DFT results

| Compound | Space group | System | Method | Remark | Theoretical band gap [eV] | experiment |
|---|---|---|---|---|---|---|
| delta-tungsten mononitride | - | - | r²SCAN | - | 0.00 | - |
| InAl2N3 | P3m1 | - | TASK | - | 2.12 | - |
| Sr₂PbGe₃Sb₃As | Cm | - | HLE16 | - | 0.29 | - |
| Na2Li2PtO4 | C2/m | - | HISS | - | 4.25 | - |
| Y₅B | C2/m | - | HSE | doubtful: it relaxed to a cell whose proportions differ from the given one's by over 8% | 0.00 | - |
| LiSc₂TaO₆ | R3 | (0001)-plane biaxial strain: +2.25%, cell clamped out of plane | GGA-PBEsol | - | 4.14 | - |
| Al₃PAsSb | P3m1 | - | HSE | - | 1.12 | - |
| Sr₂LuAgF₈ | I4/mmm | - | DD-RSH-CAM | - | 9.02 | - |
| ScCoC₂ | Amm2 | lattice fixed to that of YCoC₂ | OFR2 | - | 0.00 | - |
| ruthenium monoaluminide (RuAl) | P2/m | lattice fixed to that of AgAl | r2SCAN+SOC | - | 0.00 | unstrained RuAl (Pm-3m): band gap 0 eV (metallic, no gap) |
| In₄AlGaAs₄Sb₂ | P1 | - | HSE | - | 0.49 | - |
| KCuS | Cmcm | - | HSE03 | - | 2.79 | - |
| Mg₃Rh₂Cu | Cmmm | - | HSEsol | - | 0.00 | - |
| ordered TiTaSi₀.₂₅Ge₀.₇₅ | Amm2 | biaxial ε∥ = -2.4%, (100) plane | HSE03 | - | 0.00 | - |
| ordered In₀.₂₅Al₀.₇₅Sb | I4̄2m | biaxial ε∥ = -2%, (100) plane | HSE | - | 1.54 | - |
| RbMg3ZnPAs2 | Pmm2 | on the lattice of CsMg3ZnPAs2 | SCAN0 | - | 2.67 | - |